DFT results

In the lab, Li2Te (Fm-3m) shows a volume of 22.93 Å³/atom (diffraction). We ran PBE on antifluorite lithium telluride (No. 225) and found that its atomic volume is 23.1 Å³ per atom. We ran r2SCAN+U on rock-salt TmTe (Fm-3m) (4f electrons in the valence) and found that its spin contribution to the Tm magnetic moment is 1.01 μB. We ran LAK on K₂EuSiSe₅ (No. 14) and found that its lattice constant a is 11.869 Å, its lattice parameter b is 9.967 Å, its c is 8.987 Å and its angle between the a and c axes is 91.16 °. When wurtzite-derived Zn₂PN₃ is calculated with BEEF-vdW, the formation energy from the elements is -0.32 eV per atom. Experiment gives CsBr (Pm-3m) a formation enthalpy of -405.8 kJ/mol, or -2.103 eV/atom (298 K). When CsCl-type cesium bromide (No. 221) is calculated with LDA, the formation energy from the elements is -1.84 eV per atom. Measurements on HoMnO3 (P63cm) find a volume of 12.43 Å³/atom (diffraction). We ran BLYP on h-holmium manganite and found that its atomic volume is 12.8 Å³ per atom. When LiCl (Fm-3m) is measured, the zone-centre LO phonon is 398 cm⁻¹ (derived from TO frequency and measured dielectric constants, Lyddane-Sachs-Teller relation). When B1 lithium chloride is calculated with HSEsol, the ω_max(Γ) with LO-TO splitting is 408 cm-1 and the LO phonon frequency at Γ is 408 cm-1. In the lab, SrCd2Sb2 (P-3m1) shows a volume of 30.04 Å³/atom (diffraction). We ran LAK on SrCd2Sb2 (P-3m1) and found that its atomic volume is 32.8 Å³ per atom. Measurements on Hg2SO4 (P2/c) find a volume of 16.61 Å³/atom (diffraction). When Hg2SO4 (P2/c) is calculated with LDA, the atomic volume is 15.8 Å³ per atom. When rock-salt zirconium carbide (No. 225) (at the r²SCAN equilibrium geometry) is calculated with HSE06, the computed bandgap energy is 0.00 eV. Experimentally, PtSe2 (P-3m1) has a = 3.728, c = 5.081 Å (1T). When PtSe₂ (platinum diselenide) (No. 164) is calculated with PBEsol, the lattice constant a is 3.763 Å and the c is 4.850 Å. Measurements on CaMgSiO4 (Pnma) find a formation enthalpy of -540.6 kcal/mol (monticellite, 298 K). When calcium magnesium orthosilicate olivine is calculated with RPBE, the formation energy from the elements is -2.80 eV per atom. As measured, ScIr2 (Fd-3m) has a = 7.348 Å (diffraction). We ran BEEF-vdW on C15 ScIr₂ and found that its lattice constant a is 7.420 Å. We ran HISS on Pd(IO3)2 (Pbca) (on the r2SCAN+rVV10 structure) and found that its computed bandgap energy is 3.90 eV. Experimentally, Ba3Zr2S7 (P42/mnm) has a band gap of 1.28 eV (single crystal, 295 K, photoluminescence peak). When Ba3Zr2S7 (P42/mnm) is calculated with revTPSS, the computed E_g^dir is 0.96 eV. In the lab, Pt2Si (I4/mmm) shows a volume of 15.49 Å³/atom (diffraction). We ran revPBE on Pt2Si (I4/mmm) and found that its atomic volume is 16.0 Å³ per atom. When Sb2O5 (C2/c) is measured, the formation enthalpy is -232 kcal/mol (298 K). When Sb₂O₅ (antimony pentoxide) (No. 15) is calculated with r2SCAN+rVV10, the formation energy from the elements is -1.49 eV per atom. When KNbO3 (orthorhombic perovskite, Amm2) is measured, the formation enthalpy is -1336 kJ/mol (powder, 298 K, oxide melt solution calorimetry with thermochemical cycle). When cubic potassium niobate is calculated with vdW-DF3-opt2, the formation energy from the elements is -2.75 eV per atom. We ran r2SCAN on iseite (Mn₂Mo₃O₈) and found that its formation energy from the elements is -2.10 eV per atom. When EuWO4 (I41/a) is measured, a = 5.411, c = 11.936 Å (scheelite type). When scheelite-type europium(II) tungstate is calculated with PBE, the lattice constant a is 5.426 Å and the c is 11.894 Å. Experimentally, LiH (Fm-3m) has a shear modulus of 36.5 GPa (polycrystal, 298 K, 7Li isotope, Voigt average of single-crystal constants, ultrasound), a Young's modulus of 77.6 GPa (powder, ultrasonic pulse-echo), a Poisson's ratio of 0.08 (polycrystal, 298 K, 7Li isotope, ultrasound), a C11 of 66.8 GPa (single crystal, 298 K, 7Li isotope, adiabatic) and a C12 of 15 GPa (single crystal, ultrasonic). We ran HSEsol on LiH (lithium hydride) (No. 225) and found that its shear modulus (isotropic average) is 46.4 GPa, its isotropic Young's modulus is 98.9 GPa, its ν (polycrystalline) is 0.0656, its C11 is 91.6 GPa, its C12 is 11.1 GPa and its C13 is 11.1 GPa. When Ti2GaN (P63/mmc) is measured, the bulk modulus is 189 GPa (anvil cell compression). We ran r2SCAN+D3 on MAX-phase Ti₂GaN and found that its bulk modulus is 179 GPa. In the lab, K3Cu3Th2S7 (Cmcm) shows an optical gap of 2.49 eV (at an unstated temperature, by optical spectroscopy). We ran DD-r2SCANH with spin-orbit coupling on K₃Cu₃Th₂S₇ (No. 63) (at the r²SCAN equilibrium geometry) and found that its computed bandgap energy is 2.82 eV. When CrC₆O₆ (chromium hexacarbonyl) (No. 62) is calculated with PBE0, the computed bandgap energy is 5.76 eV.